1. ErCo2Ge (Pnma, orthorhombic): DFT-PBE volume 15.5 A^3/atom
2. TiGe (F-43m, cubic), lattice parameters set to PbGe values: DFT-PBE mean distance to the closest neighbouring atom 2.784 angstrom, Ti-site bond length averaged over the 4 nearest neighbours 2.784 angstrom
3. Ge4SSe2Te (Pm, monoclinic), (001)-plane biaxial strain: +2.25%, cell clamped out of plane: r2SCAN+rVV10 calculated energy band gap 0.98 eV
4. wolframite indium tantalate, lattice parameters set to YTaO4 values: DFT-PBEsol calculated Eg^dir 3.154 eV
5. InGaO3 (R3c, rhombohedral), uniaxial strain ∥ [0001]: +3%: DFT-PBEsol volume 11.2 A^3/atom [experimental value: unstrained InGaO3 (P63/mmc): volume = 11.42 Å³/atom (diffraction)]
6. GeSc2SeTe3 (Imm2), -2.25% biaxial strain in the (100) plane, other dimensions held: DFT-PBEsol E(ε) − E(0) 14.06 meV per atom, average in-plane stress (tensile positive) -3.860 GPa
7. Li (Im-3m), started as bcc: DFT-PBEsol near-Fermi-level density of states (DOS, window half-width ≈ 0.4 eV) 0.483 states/eV per atom, total energy with respect to the face-centered cubic phase 5.77 meV per atom
8. Sc3Al2N5 (R-3m, rhombohedral), -1.5% (0001) biaxial strain: PET-OMat-S (machine-learned potential) volume 10.0 A^3/atom
9. W3MoO12 (Pmm2, orthorhombic), uniaxial strain ∥ [010]: +3%: DFT-PBEsol σ_uniaxial (tensile > 0) 6.548 GPa
10. Ca3In (Fm-3m, cubic): DFT-PBEsol lowest zone-center optical phonon frequency (negative if imaginary) 84.78 cm^-1
11. boron nitride (F-43m, cubic), uniaxial strain ∥ [111]: -3%: DFT (LDA) volume 5.6 A^3/atom [experimental value: unstrained BN (F-43m): volume = 5.91 Å³/atom (diffraction)]
12. Ba3Pb2O7 (I4/mmm): DFT-PBE (remark: doubtful: it includes the strain energy of another functional's geometry) ΔEf -1.84 eV atom⁻¹